Simulation summary

[DFT-r2SCAN] GeSi3O8 in P2/m, No. 10: calculated lowest direct bandgap = 4.512 eV
[DFT-PBE] MgCdPb2O4 in Pm: volume per atom = 20 Å³ per atom
[GW (G0W0 from PBE)] K2TaNbO6 in Fm-3m, No. 225: calculated electronic band gap = 3.0 eV; vs observed: KTa0.5Nb0.5O3 (alloy): band gap = 3.6 eV
[PET-OMat-S (machine-learned potential)] HgS in P63mc, No. 186: elastic constant C44 = 14.28 GPa, polycrystalline Poisson's ratio ν (Hill average) = 0.344, v_L (polycrystal) = 3.125 km s⁻¹, polycrystalline transverse sound velocity = 1.523 km s⁻¹, Debye temperature from elastic wave velocities = 169.8 K; vs observed: HgS (cinnabar, P3121): longitudinal speed of sound = 2.4 km/s, transverse speed of sound = 1.27 km/s; HgS (phase not stated): Debye temperature = 152 K (calorimetric, extrapolated to 0 K)
[DFT-PBEsol] InPS4 in I-4, No. 82 (remark: without LO-TO splitting): top zone-centre optical mode = 542 cm-1
[DFT-PBEsol] Mg6S3Se2Te in Cm, No. 8 (remark: doubtful): direction-averaged hole mass m_h (harmonic mean) = 0.695 mₑ
[DFT-r2SCAN] TaTi3Si2Ge2 in Pmmm, No. 47, +3% uniaxial strain along [010]: lattice parameter along the a axis = 3.637 angstrom, b = 4.703 angstrom, c-axis length = 7.406 angstrom, mass density = 6.894 g/cm3, average nearest-neighbor distance ⟨d_NN⟩ = 2.588 angstrom, shortest Ta–neighbor distance in the first coordination shell = 2.624 angstrom
[DFT (LDA)] antiperovskite Co3SnC, -2.4% biaxial strain in the (001) plane: net spin moment = 0.1 μB/atom
[DFT-PBE] IrCoGeSi in P21, +1.5% biaxial strain in the (001) plane: longest Si–X distance (X = first-shell neighbor) = 3.091 angstrom, out-of-plane strain normal to (001) = -1.825 %
[RPBE] SiSn in Pm-3m, No. 221: calculated electronic band gap = 0.0 eV
[rigid-ion Morse (force field)] SrSnO3 in Cmcm: volume per atom = 13 Å³ per atom; vs observed: SrSnO3 (Pnma): volume = 13.07 Å³/atom (diffraction)
[DFT (LDA)] GeSe, two-dimensional structure: ionisation energy = 5.0 eV
[DFT (LDA)] PbHgSe2 in Cm, No. 8 (remark: doubtful: it includes the strain energy of another functional's geometry): formation enthalpy = -0.2 eV/atom
[MACE-MPA-0 (machine-learned potential)] GePb4C5 in R3m, No. 160 (remark: doubtful: it includes the strain energy of another functional's geometry): formation enthalpy = 1.2 eV/atom
[DFT-PBEsol] MgCu2-type EuAl2: lattice parameter along the a axis = 7.948 angstrom, mass density = 5.448 g/cm3, average nearest-neighbor distance ⟨d_NN⟩ = 2.972 angstrom; vs observed: a = 8.125 Å (powder), density = 5.098 g/cm³ (X-ray density)
[MACE-MPA-0 (machine-learned potential)] lautite (CuAsS), +1.5% biaxial strain in the (001) plane: strain energy = 1.656 meV/atom, mean in-plane stress (negative in compression) = 0.873 GPa
[DFT-r2SCAN] Sc3Fe2O7 in Cm, No. 8: net spin moment = 0.0 μB/atom
[DFT-PBE] wurtzite GaBi in P63mc, No. 186 (remark: doubtful): density of states within about 0.2 eV of the Fermi energy = 0.060 states/eV per atom
[PET-OMat-S+D3(BJ) (machine-learned potential)] lisitsynite (KBSi2O6), -3% uniaxial strain along [001]: strain energy = 4.785 meV/atom, uniaxial tensile stress (negative in compression) = -4.186 GPa
[PBE0@PBE] SnSiO4 in P21/c: calculated lowest direct bandgap = 4.381 eV
[PET-OMat-S+D3(BJ) (machine-learned potential)] Mo2S3Se in P21/m, No. 11, +2.4% biaxial strain in the (001) plane: volume per atom = 19 Å³ per atom
[DFT-PBE] BaCrSb2 in I4/mmm, +0.75% uniaxial strain along [001]: density of states within about 0.2 eV of the Fermi energy = 0.745 states/eV per atom, maximum spin magnetic moment on a single atom = 3.283 Bohr magnetons, strain energy = 0.121 meV/atom, uniaxial tensile stress (negative in compression) = 0.272 GPa
[SevenNet-0 (machine-learned potential)] NaFeO2 in C2/m (remark: doubtful): volume per atom = 11 Å³ per atom; vs observed: NaFeO2 (Pna21): volume = 13.60 Å³/atom (diffraction)
[DFT-r2SCAN] SnPbS2 in P4/mmm, No. 123: volume per atom = 26 Å³ per atom